We ran PBE on Z-phase NbCrN and found that its volume is 11.2 Å3/atom. In experiments on NbCrN (P4/nmm), the volume is 11.36 Å³/atom (diffraction).
We ran PBE on TiS2 (Pca21) and found that its volume is 17.5 Å3/atom. Experiment gives TiS2 (C2/m) a volume of 39.12 Å³/atom (diffraction).
When Cu2MnSnTe4 (I-42m) (at 4 GPa) is calculated with PBEsol, the volume is 26.3 Å3/atom.
When intermetallic In5Bi3 (I4/mcm) is calculated with PBE, the volume is 29.9 Å3/atom.
We ran PBE+D4 on Cd2SSe (P3m1) (under biaxial strain of +1% in the (0001) plane) and found that its volume is 27.4 Å3/atom.
We ran PBEsol+D3(BJ) on cubic sodium sulphide and found that its volume is 21.6 Å3/atom. In the lab, it shows a volume of 23.39 Å³/atom (diffraction).
We ran PBE on lithium tantalum niobium oxide (Li2TaNbO6) (R3) (R3 site ordering, fraction of unlike pairs = 75%) and found that its volume is 12.5 Å3/atom.
When CdCl2-type nickel(II) chloride (under biaxial strain of -1.5% in the (0001) plane) is calculated with PBE+D3(BJ), the volume is 19.2 Å3/atom. When unstrained NiCl2 (R-3m) is measured, the volume is 20.31 Å³/atom (diffraction).
When Al2AsSb (R3m) is calculated with PBEsol, the volume is 25.9 Å3/atom.
When strontium hydride fluoride (SrHF) (F-43m) is calculated with PBE, the volume is 16.9 Å3/atom.
We ran rigid-ion Morse (force field) on rutile germania (P4_2/mnm) (uniaxial [100] strain of -2%) and found that its volume is 9.3 Å3/atom. In experiments on unstrained GeO2 (P42/mnm), the volume is 9.26 Å³/atom (diffraction).
We ran PET-OMat-S (machine-learned potential) on NbP (I41md) and found that its volume is 16.2 Å3/atom.
We ran vdW-DF2 on Si2GeO6 (C2) (under biaxial strain of -2% in the (001) plane) and found that its volume is 12.8 Å3/atom.
We ran PBE on lanthanum aluminum oxide (La3AlO6) (P3m1) and found that its volume is 14.9 Å3/atom.
When intermetallic Ti3Mo3Co7 (R3m) (under biaxial strain of +1.5% in the (11-20) plane) is calculated with r²SCAN, the volume is 12.7 Å3/atom.
We ran PBE on FePtGeSi (P2_1) (remark: doubtful) and found that its volume is 13.7 Å3/atom.